DFT results

When Cs$_2$TlAlCl$_6$ (#225) is calculated with r2SCAN, the V/N is 31.1 Å³/atom.
We ran PBEsol on LiNbIrAl (F-43m) and found that its V/N is 14.3 Å³/atom.
When Hf$_2$TiW$_3$C$_2$ (#156) is calculated with OFR2, the V/N is 14.7 Å³/atom.
When Co$_6$Sn$_5$Al (#65) (non-spin-polarized) is calculated with HSE06, the V/N is 14.2 Å³/atom.
We ran r²SCAN+D3(BJ) on ordered ZrSe$_{1.5}$Te$_{0.5}$ (#12) (+0.5% uniaxial deformation along [010]) and found that its V/N is 27.2 Å³/atom.
We ran HSE06 on In$_3$NiAl$_3$Ge$_2$ (#189) and found that its V/N is 18.7 Å³/atom.
We ran PBEsol on Zr$_2$Ru$_3$Ni (#166) and found that its V/N is 15.4 Å³/atom.
We ran PET-OMat-S (machine-learned potential) on SnTe$_2$ (#58) and found that its V/N is 37.0 Å³/atom.
When HfCo$_2$Sn (#131) (non-spin-polarized) is calculated with PBEsol, the V/N is 14.7 Å³/atom. In the lab, HfCo2Sn (Fm-3m) shows a volume of 15.03 Å³/atom (diffraction).
We ran r2SCAN on MoRu (#164) and found that its V/N is 14.7 Å³/atom.
When V$_7$Ge (#200) is calculated with PET-OMat-S (machine-learned potential), the V/N is 13.5 Å³/atom.
When HfZr$_2$Se$_6$ (#162) (P-31m ordering, 67% unlike pairs) is calculated with rev-vdW-DF2, the V/N is 25.2 Å³/atom.